{"compound": "tetragonal NaTlZn2H6", "space_group": "P4/mmm", "system": "at 5 GPa", "method": "GGA-PBEsol", "mean density of states in a window of roughly ±0.2 eV centred on EF [states/eV per atom]": 0.085}
{"compound": "rhombohedral HgMnS2", "space_group": "R3m", "method": "LDA", "remark": "not the ground state; doubtful", "mean density of states in a window of roughly ±0.2 eV centred on EF [states/eV per atom]": 0.071, "spin polarization around the Fermi energy [%]": -3.35}
{"compound": "trigonal In5GaP6", "space_group": "P31m", "method": "GGA-PBEsol", "electron effective mass m* [m_0]": 0.06}
{"compound": "monoclinic CaZrCo4Si4", "space_group": "C2/m", "system": "-1.5% uniaxial strain along [010]", "method": "GGA-PBEsol", "lattice parameter along the a axis [Å]": 10.37, "b [Å]": 3.730, "length of lattice vector c [Å]": 7.586, "crystallographic density Dx [g cm⁻³]": 5.827, "mean NN distance [Å]": 2.351, "minimum distance from Zr to its nearest neighbors [Å]": 2.884}
{"compound": "β-InSe", "method": "LDA", "bulk modulus B0 [GPa]": 29, "experiment": "InSe (phase not stated): bulk modulus 24 GPa"}
{"compound": "rhombohedral LiBiTi2O6", "space_group": "R3", "system": "-1% biaxial strain in the (0001) plane", "method": "r²SCAN+SOC", "strain energy [meV/atom]": 1.970, "⟨σ∥⟩ (tension positive) [GPa]": -2.792}
{"compound": "chalcopyrite MgSiN2", "space_group": "I-42d", "method": "r²SCAN", "lattice parameter along the a axis [Å]": 4.587, "length of lattice vector c [Å]": 8.014, "crystallographic density Dx [g cm⁻³]": 3.167, "mean NN distance [Å]": 1.835, "minimum distance from Si to its nearest neighbors [Å]": 1.750, "largest Si–ligand distance in the first coordination shell [Å]": 1.750, "experiment": "MgSiN2 (Pna21): density 3.12 g/cm³ (X-ray density, X-ray powder diffraction)"}
{"compound": "orthorhombic CdHgZnTe3", "space_group": "Imm2", "system": "-1.5% biaxial strain in the (001) plane", "method": "r²SCAN", "lattice parameter along the a axis [Å]": 4.451, "b [Å]": 4.461, "length of lattice vector c [Å]": 19.71, "crystallographic density Dx [g cm⁻³]": 6.458, "mean NN distance [Å]": 2.741, "minimum distance from Te to its nearest neighbors [Å]": 2.664}
{"compound": "rhombohedral ZrPd4AuZn2", "space_group": "R-3m", "system": "at 10 GPa", "method": "r²SCAN", "mean density of states in a window of roughly ±0.2 eV centred on EF [states/eV per atom]": 0.509}
{"compound": "alpha-TiNBr", "space_group": "Pmmn", "method": "MACE-MPA-0+D3(BJ) (machine-learned potential)", "mean atomic volume [Å^3/atom]": 18.0, "experiment": "volume 18.26 Å³/atom (diffraction)"}
{"compound": "Th2ZnN3", "space_group": "Immm", "method": "TPSS", "remark": "doubtful: it includes the strain energy of another functional's geometry", "enthalpy of formation [eV per atom]": -1.25}
{"compound": "monoclinic CdSnO2", "space_group": "P2_1/m", "system": "at 2 GPa", "method": "r²SCAN", "electron effective mass m* [m_0]": 0.38}
{"compound": "trigonal GaAlN2", "space_group": "P3m1", "system": "+1% uniaxial strain along [0001]", "method": "GW (G0W0@PBE)", "calculated energy band gap [eV]": 4.05}
{"compound": "rhombohedral GaP", "space_group": "R-3m", "system": "+0.75% biaxial strain in the (0001) plane", "method": "GGA-PBEsol", "wavenumber of the lowest-lying optical phonon at the Brillouin zone centre (negative if imaginary) [1/cm]": 72.16}
{"compound": "tetragonal InGa2N3", "space_group": "I-4m2", "system": "+2% uniaxial strain along [001], other dimensions held", "method": "GFN1-xTB (tight binding)", "wavenumber of the lowest-lying optical phonon at the Brillouin zone centre (negative if imaginary) [1/cm]": 89.78}
{"compound": "orthorhombic TiO2", "space_group": "Pnma", "system": "+4.5% biaxial strain in the (010) plane, other dimensions held", "method": "MACE-MPA-0 (machine-learned potential)", "remark": "doubtful", "strain energy [meV/atom]": 52.19, "⟨σ∥⟩ (tension positive) [GPa]": 10.05}
{"compound": "cubic Ga3Li", "space_group": "Pm-3m", "system": "-2.4% biaxial strain in the (111) plane", "method": "GGA-PBEsol", "mean atomic volume [Å^3/atom]": 15.5}
{"compound": "orthorhombic Na3V4Au", "space_group": "Pmmn", "method": "GGA-PBE", "mean atomic volume [Å^3/atom]": 24.5}
{"compound": "trigonal MgPbSe2", "space_group": "P3m1", "method": "LDA", "remark": "without LO-TO splitting", "highest phonon wavenumber at q = 0 (without LO–TO splitting) [1/cm]": 280}
{"compound": "orthorhombic CdMnGeO4", "space_group": "Imma", "method": "MACE-MPA-0 (machine-learned potential)", "wavenumber of the lowest-lying optical phonon at the Brillouin zone centre (negative if imaginary) [1/cm]": 74.22}
{"compound": "tetragonal Sr2SnTiO6", "space_group": "I4/m", "method": "SevenNet-0 (machine-learned potential)", "mean atomic volume [Å^3/atom]": 13.0}
{"compound": "cubic Ag2NiSn", "space_group": "Fm-3m", "system": "on the lattice of Cu2NiSn", "method": "r²SCAN", "calculated energy band gap [eV]": 0.00}
{"compound": "rhombohedral Sn3Ge3N8", "space_group": "R3", "method": "GGA-PBEsol", "crystallographic density Dx [g cm⁻³]": 6.246, "mean NN distance [Å]": 1.902, "length of lattice vector c [Å]": 6.244, "mean bond length between the Sn site and its 4 nearest neighbours [Å]": 2.019}
{"compound": "tetragonal NaBiO2", "space_group": "P4mm", "method": "PBE+D3(BJ)", "enthalpy of formation [eV per atom]": -1.28}
{"compound": "monoclinic Sr2HfSnO6", "space_group": "C2/m", "method": "GGA-PBE", "calculated energy band gap [eV]": 3.83}
{"compound": "monoclinic RuCo3Si8", "space_group": "C2/m", "system": "at 4.5 GPa", "method": "GGA-PBEsol", "mean density of states in a window of roughly ±0.4 eV centred on EF [states/eV per atom]": 0.390}
{"compound": "cubic RbBr", "space_group": "Fm-3m", "system": "on the lattice of KBr", "method": "LDA", "hole conductivity effective mass (directional harmonic mean) [m_0]": 1.162}
{"compound": "Ga3P2As", "space_group": "P3m1", "system": "on the lattice of In3P2As", "method": "HSE06+D3(BJ)", "calculated smallest valence-to-conduction band gap at the same k-point [eV]": 0.335}
{"compound": "Ga2TeSe", "space_group": "P-6m2", "system": "at 4 GPa", "method": "GW (G0W0@PBE)", "remark": "doubtful: the step to a band edge, which was taken from another method's bands, may not hold here", "calculated smallest valence-to-conduction band gap at the same k-point [eV]": 0.911, "experiment": "GaTe0.5Se0.5 (alloy, monoclinic, C2/m): band gap 1.8 eV (nanostructure, photoluminescence)"}
{"compound": "tetragonal ZnNiPCl", "space_group": "I-4m2", "system": "at 1.5 GPa", "method": "GGA-PBE", "mean atomic volume [Å^3/atom]": 16.8}
{"compound": "tetragonal HfSnGe2O8", "space_group": "I-4", "method": "SevenNet-l3i5 (machine-learned potential)", "enthalpy of formation [eV per atom]": -2.05}
{"compound": "Ca2Ni2Ta3O10", "space_group": "Fmm2", "method": "r²SCAN", "net magnetic moment μ [Bohr magnetons per atom]": 0.13}